DFT results

crystal & space group & system & lab value & functional & remark & result \\
\hline
Sb$_2$SeTe$_2$ & R3m, no. 160 & 2D form, 3L & - & r2SCAN+D3(BJ) & doubtful & electron affinity 5.16 eV \\
ordered TiSi$_{0.5}$Ge$_{0.5}$ & Pmmm, no. 47 & substitutional Al on the Si site, 12.5% Al substitution & - & DFT-PBE & - & lattice constant a 3.693 Å; lattice constant b 3.815 Å; lattice constant c 4.399 Å; mean distance from the doped site to its 12 nearest neighbours 2.810 Å; change in volume per atom 0.282 % \\
α-PbO2-type SnO$_2$ & Pbcn, no. 60 & (100) surface, thickness t = 9.6 Å & SnO2 (Pbcn): band gap = 3.79 eV (film, (100) face, optical transmittance) & DFT-PBEsol & - & calculated band gap 0.87 eV \\
TaMo & - & thin film exposing the (100) face, approximately 10 Å thick, with Ti on the outermost Ta sites & - & LDA (VWN) & - & calculated band gap 0.00 eV \\
CsRbNa$_2$H$_4$O$_4$ & Cm, no. 8 & - & - & DFT-PBE & - & mean distance from Rb to its 15 nearest neighbours 3.233 Å; mean distance from Cs to its 15 nearest neighbours 3.283 Å \\
SiSe$_2$ & Ibam, no. 72 & neutral Se antisite on the Si site, supercell size: 36 atoms, chemical potential limit: Se-rich & - & BLYP+D3(BJ) & doubtful: it includes the strain energy of another functional's geometry & formation energy 1.91 eV \\
InGa$_4$AlN$_6$ & Cm, no. 8 & neutral Ga vacancy defect (site 4 of 4), calculated in a cell of 36 atoms & - & DFT-PBEsol & doubtful: the moment doesn't fit the electron count, so bands are partly filled on this k-mesh & calculated widest gap near the Fermi level 1.351 eV; calculated gap between filled and empty levels 0.000 eV \\
NaScZn4N4 & P2/m & (100) surface, 11.5 Å film & - & DFT-PBE & - & electron affinity 2.22 eV \\
Pt4S4Se3Te & P1 & neutral Se-on-Pt antisite (next to 4 S and 2 Se), 24-atom cell & - & rev-vdW-DF2 & - & mean outward shift of the defect site's first shell of neighbours 0.144 Å; largest shift of a host atom 0.162 Å \\
LiSrTiH$_6$ & F$\bar{4}$3m, no. 216 & substitutional Cd on the Li site, on 1 of 4 sublattice sites & - & r2SCAN+rVV10 & doubtful & calculated widest gap near the Fermi level 1.592 eV \\
rock-salt LaTe & Fm-3m & (001) surface, 13.0 Å film & - & DFT-PBE & - & mean distance to the nearest neighbour 3.209 Å; distance between the film's outermost nuclei 10.25 Å; shortest distance between two atoms 3.150 Å \\
Pd4Te5S3 & R3 & - & - & DFT-PBE & - & density 7.169 g/cm³; mean distance to the nearest neighbour 2.571 Å; lattice constant a 9.149 Å; lattice constant c 11.12 Å; mean distance from Te to its 4 nearest neighbours 2.707 Å; mean distance from S to its 4 nearest neighbours 2.602 Å \\
vaesite (NiS$_2$) & - & (001) surface, thickness t = 8.3 Å & - & DFT-PBEsol & - & density of states within about 0.2 eV of the Fermi level 0.606 states/eV per atom \\
Ca$_2$TiSnO$_6$ & R3, no. 146 & - & - & DFT (r2SCAN) & doubtful & mean electron effective mass 1.31 m_e \\
Nb$_2$Mo$_3$ & C2/m, no. 12 & (010) surface, thickness t = 13.5 Å & - & optB88-vdW & - & work function 4.72 eV \\
Zr$_4$AlPb & P$\bar{6}$m2, no. 187 & substitutional Hf on the Zr site (next to 2 Al, 3 Pb and 6 Zr), on 1 of 24 sublattice sites & - & DFT-PBE & doubtful: it includes the strain energy of another functional's geometry & substitution energy 0.29 eV \\
Ta4BC & P4/mcc & - & - & DFT-PBEsol & - & density of states within about 0.4 eV of the Fermi level 0.438 states/eV per atom \\
cubic KTaO$_3$ & - & neutral native Ta interstitial, calculated in a cell of 40 atoms & undoped KTaO3 (perovskite, Pm-3m): band gap = 3.5 eV & DFT-PBE & doubtful: the moment doesn't fit the electron count, so bands are partly filled on this k-mesh & calculated widest gap near the Fermi level 1.038 eV; calculated gap between filled and empty levels 0.000 eV \\
MnNi$_2$Ge$_2$ & Cmcm, no. 63 & (001) surface, thickness t = 4.8 Å & - & DFT (r2SCAN) & doubtful & density of states within about 0.2 eV of the Fermi level 1.092 states/eV per atom \\
MoFeP & Pnma & (100) surface, 8.8 Å film & - & DFT-PBE & doubtful & surface energy 2.99 J/m2 \\
WRe$_3$O$_{12}$ & Pmm2, no. 25 & substitutional N on the O site (site 1 of 12), 8.33% N substitution & - & rVV10 & - & lattice constant a 3.797 Å; lattice constant b 3.788 Å; lattice constant c 13.93 Å; mean distance from the doped site to its nearest neighbour 1.718 Å; change in volume per atom -0.641 % \\
tetragonal ZrOS & - & (100) surface, thickness t = 9.0 Å & - & PBEsol0 & - & ionization energy 6.99 eV \\
Mg$_3$Cd$_5$Se$_2$Te$_6$ & Cm, no. 8 & substitutional As on the Te site (site 6 of 6), on 1 of 18 sublattice sites & - & DFT-PBE & doubtful & calculated widest gap near the Fermi level 0.854 eV \\
RuNiSi2 & - & (110) film, about 8 Å thick, with V for the outermost Ru & - & DFT-PBE & - & density of states within about 0.2 eV of the Fermi level 0.446 states/eV per atom; spin polarisation near the Fermi level 3.77 %; largest spin moment on one atom 1.823 μB \\
Si$_2$GeN$_4$ & P2$_1$/m, no. 11 & - & - & DFT-PBE & - & lattice constant a 7.791 Å; lattice constant b 2.984 Å; lattice constant c 7.823 Å; density 3.883 g/cm³; mean distance to the nearest neighbour 1.757 Å; β of the conventional cell 119.6 ° \\
WMo3Se8 & P-6m2 & neutral Se-on-Mo antisite (site 2 of 2), 36-atom cell, from the pure elements & - & PBE+D3(BJ) & - & formation energy 4.88 eV \\
La2Ni2In & P4/mbm & (100) surface, 11.3 Å film & - & vdW-DF & doubtful: it includes the strain energy of another functional's geometry & surface energy 1.18 J/m2 \\
TiNbAl$_6$ & C2/m, no. 12 & neutral interstitial H, 24-atom cell, μ$_i$ = μ$_i$(pure element) & - & DFT (LDA) & - & formation energy 0.04 eV \\
Nb$_3$AsP$_2$ & Imm2, no. 44 & (010) surface, thickness t = 10.1 Å & - & DFT-PBE & - & density of states within about 0.2 eV of the Fermi level 0.595 states/eV per atom \\
HfSiSe & P4/nmm & (100) surface, 7.2 Å film & - & HSEsol & - & ionization energy 4.82 eV \\
orthorhombic MoGe$_2$ & - & (001) surface, thickness t = 8.5 Å & - & PW91 & - & density of states within about 0.2 eV of the Fermi level 0.486 states/eV per atom \\
rock-salt LaSe & - & (001) surface, thickness t = 15.3 Å & - & DFT-PBE & - & density of states within about 0.2 eV of the Fermi level 0.544 states/eV per atom \\